| compound | space group | case | method | remark | result | measured |
|---|---|---|---|---|---|---|
| B2CSe | R3m | - | DFT-PBE | - | a-axis lattice constant 2.965 angstrom; length of lattice vector c 19.86 angstrom | - |
| fcc Cu | - | (111) facet, t_film = 12.4 Å | DFT-PBEsol | - | E_vac − EF 5.0 eV | work function = 4.94 eV (fcc, (111) face, photoemission spectral width with He I) |
| SiSSe | - | sheet | DFT-PBE | - | hole eff. mass (directional harmonic avg.) 0.419 m₀; mean in-plane stiffness (2D Young's modulus) 95.67 N/m | - |
| GaIn3O6 | R3 | neutral In antisite on the Ga site (InGa), 40-atom cell, chemical potentials of the pure elements | PBEsol+D3 | doubtful: it includes the strain energy of another functional's geometry | defect formation enthalpy ΔHf 0.9 eV | - |
| InAlO3 | R3c | neutral O vacancy (VO), periodic cell with 40 atoms | hybrid DFT (HSE06) | - | calculated widest DOS gap near the Fermi level EF 2.612 eV; calculated E_gap (HOMO-LUMO) 2.612 eV | - |
| V2TiHfSi8 | Cm | - | DFT-PBE | - | average volume per atom 14 Å³/atom | - |
| Sb3GaS4Te2 | Cm | - | vdW-DF-C09 | - | calculated band-gap energy 0.3 eV | - |
| high-temperature LaBO3 | - | (010) facet, t_film = 7.7 Å | DFT-PBE | - | ionisation energy 6.2 eV | - |
| CdZnS2 | R3m | (11-20) surface, 8.0 Å film | LAK | - | ionisation energy 6.5 eV | - |
| Hf2N2O | C2/m | - | optB88-vdW | doubtful: it includes the strain energy of another functional's geometry | ΔHf -2.6 eV per atom | - |
| InGa2Al3Sb6 | C2 | - | DFT-PBE | - | shortest interatomic distance 2.690 angstrom | - |
| LaMn2Si2 | I4/mmm | - | DFT-PBEsol | - | a-axis lattice constant 3.966 angstrom; length of lattice vector c 10.51 angstrom; volumetric mass density 6.128 g/cm^3; mean nearest-neighbour distance 2.509 angstrom; shortest interatomic distance 2.358 angstrom | a = 4.114, c = 10.611 Å (ThCr2Si2 type, powder, X-ray diffraction) |
| GeSiO4 | Pc | - | RPBE | doubtful: it includes the strain energy of another functional's geometry | ΔHf -2.0 eV per atom | - |
| VTa3O8 | Cmmm | neutral Ta vacancy (Vac_Ta) (site 2 of 2), 24-atom cell, chemical potentials of the pure elements | DFT-PBEsol | doubtful: it includes the strain energy of another functional's geometry | defect formation enthalpy ΔHf 3.2 eV | - |
| Al3P2As | Pmn2_1 | (100) facet, t_film = 9.9 Å | DFT (LDA) | - | surface energy per unit area 1.0 J m-2 | - |
| Ta3MoSe8 | P1 | neutral Ta vacancy (site 3 of 3), 24-atom cell | PBE+D3(BJ) | - | density of states within about 0.4 eV of the Fermi energy 0.497 states/eV per atom | - |